When a sheet of HfS3 (P21/m) (3 monolayers) is calculated with r²SCAN+D3(BJ), the average distance from each atom to its closest neighbor is 2.321 angstrom, the geometric thickness (center to center of the outermost atoms) is 23.62 angstrom and the mean layer spacing is 8.884 angstrom.
We ran GGA-PBE on the (001) surface of PdSb2 (Pa-3) (6.6 Å film) and found that its average distance from each atom to its closest neighbor is 2.601 angstrom, its film thickness (nucleus to nucleus) is 4.434 angstrom and its shortest nearest-neighbor distance is 2.596 angstrom.
We ran LAK on ordered Sn0.125Ge0.875 (Pmm2) and found that its electronic DOS in a window of about ±0.4 eV centered on the Fermi energy is 0.020 states/eV per atom.
When the (10-11) surface of Ca2P (R-3m) (3.5 Å film) is calculated with GGA-PBEsol, the average distance from each atom to its closest neighbor is 2.708 angstrom, the film thickness (nucleus to nucleus) is 0.951 angstrom and the shortest nearest-neighbor distance is 2.708 angstrom.
We ran LAK on Si2COS (Cc) (remark: doubtful) and found that its CBM effective mass is 0.67 mₑ.
When the (11-20) surface of Cd2PI (P3m1) (6.5 Å film) is calculated with GGA-PBEsol, the electron affinity χ is 3.87 eV.
We ran PBE+D3(BJ) on a sheet of WSTe (R3m) (2 monolayers) (remark: doubtful) and found that its electron affinity χ is 3.02 eV.
We ran r²SCAN on ordered Ba1.5Ca1.5Hg2 (Amm2) and found that its electronic DOS in a window of about ±0.4 eV centered on the Fermi energy is 0.913 states/eV per atom.
As measured, bulk CdCl2 (R-3m) has a band gap of 6.4 eV (single crystal, near-normal-incidence reflectance). We ran r²SCAN+D3(BJ) on a sheet of CdCl2 (P-4m2) (2 monolayers) and found that its computed lowest direct band-gap energy E_dir is 3.879 eV.
We ran GGA-PBEsol on WPt6Al6 (Cm) and found that its electronic DOS in a window of about ±0.4 eV centered on the Fermi energy is 0.401 states/eV per atom.
We ran r²SCAN on a neutral Nb vacancy defect in TiNbCo4 (F-43m) (calculated in a cell of 24 atoms) (remark: doubtful) and found that its electronic DOS in a window of about ±0.4 eV centered on the Fermi energy is 1.137 states/eV per atom, its spin polarization near EF is -25.55 %, its net magnetic moment of the simulation cell (spin only) is 19.32 μB and its highest spin moment of any atom is 1.642 μB.
When ordered Cs3.5K2.5InAs3 (Pm) is calculated with GGA-PBE (remark: doubtful: the cell and its end members may not have kept one structure), the ΔE_mix vs. P21/m Cs6InAs3 and P21/m K6InAs3 is 12.48 meV per atom.
We ran PBE+D3(BJ) on a sheet of LaBiO2I2 (P4mm) (2 monolayers) (remark: doubtful) and found that its E_vac − E_VBM is 6.40 eV.
When a sheet of AuTlI4 (P21/c) (1 monolayer) is calculated with TPSS, the computed VBM–CBM gap is 0.81 eV.
When a neutral Hf vacancy defect in Hf2CO (R-3m) (supercell size: 28 atoms, reference: pure elements) is calculated with GGA-PBEsol, the formation energy E_f is 2.49 eV.
When the (001) face of wolframite-type ScNbO4 (5.1-Å-thick slab) is calculated with GGA-PBEsol, the E_vac − E_VBM is 6.90 eV.
As measured, LiBr (Fm-3m) has a band gap of 7.6 eV (NaCl structure). When rock-salt LiBr (Fm-3m) is calculated with PBE0, the computed VBM–CBM gap is 7.08 eV.
We ran SevenNet-l3i5 (machine-learned potential) on TiSn3O8 (P3m1) and found that its enthalpy of formation is -1.68 eV/atom.
We ran SevenNet-0 (machine-learned potential) on SnPb2HgSeTe3 (Pm) and found that its bulk elastic modulus is 22 GPa.
Measurements on bulk KCl (Fm-3m) find a band gap of 8.7 eV (single crystal, direct). We ran GGA-PBE on the (110) face of CsCl-type KCl (13.6-Å-thick slab) and found that its computed lowest direct band-gap energy E_dir is 4.221 eV.
When substitutional N on the O site in AuInO2 (R-3m) (12.5% N doping) is calculated with r²SCAN, the lattice parameter a is 3.311 angstrom, the cell length c is 18.65 angstrom, the average nearest-neighbor distance at the 4-coordinate dopant site is 2.123 angstrom and the atomic volume change ΔΩ/Ω0 is -0.395 %.
When neutral H in an interstitial position in TiVI6 (P-31m) (supercell size: 24 atoms, reference: pure elements) is calculated with GGA-PBE (remark: doubtful: it includes the strain energy of another functional's geometry), the formation energy E_f is 1.07 eV.
We ran MS2 on a neutral In vacancy defect (site 3 of 4) in In4Al2As3Sb3 (P3m1) (calculated in a cell of 36 atoms) and found that its computed energy gap between occupied and unoccupied states is 0.000 eV.
We ran GGA-PBE on the (001) face of scheelite-type ZrSiO4 (10.6-Å-thick slab) and found that its electron affinity χ is 3.40 eV.